BaPd<sub>2</sub>PAs [P4/mmm, No. 123] was studied in PBEsol, where its bulk modulus equals 67 GPa.

Within Stillinger-Weber (force field), Hg<sub>3</sub>Zn<sub>3</sub>Se<sub>3</sub>TeS<sub>2</sub> [P31m, No. 157] is found to have a bulk modulus of 65 GPa.

Within PBEsol, B1 lanthanum monosulfide (001) (d<sub>slab</sub> = 8.7 Å) is found to have a mean distance to the nearest neighbour of 2.825 Å, a distance between the film's outermost nuclei of 6.048 Å and a shortest distance between two atoms of 2.739 Å.

InGaTe<sub>5</sub> (100) [I-4, No. 82] (d<sub>slab</sub> = 11.9 Å) was studied in PET-MAD-S 1.6 (machine-learned potential), where its surface energy equals 0.2 J/m2.

γ-TiCu (100) [P4/nmm, No. 129] (d<sub>slab</sub> = 6.3 Å) was studied in PBE, where its work function equals 3.6 eV.

Within AM05, the (110) surface of ZnSnSb2 [I-42d] (8.8 Å film) is found to have a surface energy of 0.5 J/m2.

Within WC, AlRe3 [Fm-3m] is found to have a computed band gap of 0.0 eV.

Within PBE0@PBE, α-quartz beryllium fluoride (0001) [P3<sub>1</sub>21, No. 152] (d<sub>slab</sub> = 8.7 Å) is found to have a computed smallest direct gap of 10.24 eV.

The point defect F<sub>O</sub> (2-fold site) in ordered SrHf<sub>0.5</sub>Zr<sub>0.5</sub>O<sub>3</sub> [I4/m, No. 87] (1 in every 18 substituted) was studied in r²SCAN+D3(BJ), where its substitution energy equals 1.6 eV.

Within RPBE, the point defect Va<sub>Zn</sub><sup>0</sup> in Be<sub>3</sub>ZnO<sub>3</sub>Se [Pm, No. 6] (periodic cell with 32 atoms) (remark: doubtful) is found to have a computed gap between filled and empty levels of 0.673 eV.

An ultrathin sheet of beta-lead(II) oxide (layer number N = 1) was studied in r2SCAN (remark: doubtful: it includes the strain energy of another functional's geometry), where its formation energy equals -1.3 eV/atom.

Within PBEsol, the point defect B<sub>C</sub> (site 5 of 5) in Ge<sub>3</sub>Si<sub>5</sub>C<sub>5</sub>Sn<sub>3</sub> [Pm, No. 6] (x_B = 20%) is found to have a density of states within about 0.4 eV of the Fermi level of 0.143 states/eV per atom.

CuGaS<sub>2</sub> (copper gallium sulfide) [Cm, No. 8] (-1% biaxial strain in the (10-10) plane) was studied in LDA, where its density of states within about 0.4 eV of the Fermi level equals 0.161 states/eV per atom.

rock-salt aluminum nitride was studied in r²SCAN+rVV10, where its volume equals 8 Å³/atom. In the lab, AlN (P63mc) shows a volume of 10.43 Å³/atom (diffraction).

Within r2SCAN, TaWN<sub>2</sub> (100) [Imm2, No. 44] (d<sub>slab</sub> = 4.3 Å) is found to have a mean distance to the nearest neighbour of 2.101 Å, a distance between the film's outermost nuclei of 2.801 Å and a shortest distance between two atoms of 2.076 Å.

Within PBEsol, PtNi<sub>6</sub> (100) [C2/m, No. 12] (d<sub>slab</sub> = 5.0 Å) is found to have a magnetic moment of 0.7 μB/atom.